Computed values

Q: What does DFT-r2SCAN give for LuIn6GaN8 (P3m1)?
A: The density is 7.139 g cm⁻³, the mean distance to the closest neighbouring atom is 2.123 Å, the unit-cell edge length a is 3.519 Å, the length of lattice vector c is 22.68 Å and the average of the 4 shortest interatomic distances from the Lu site is 2.168 Å.

Task: estimate the DFT-r2SCAN result for LuKS2 (R-3m).
Answer: density 4.668 g cm⁻³, mean distance to the closest neighbouring atom 2.824 Å, unit-cell edge length a 3.956 Å, length of lattice vector c 21.91 Å and average of the 6 shortest interatomic distances from the Lu site 2.709 Å
Experimentally, LuKS2 (R-3m) has a = 3.949 Å (X-ray diffraction).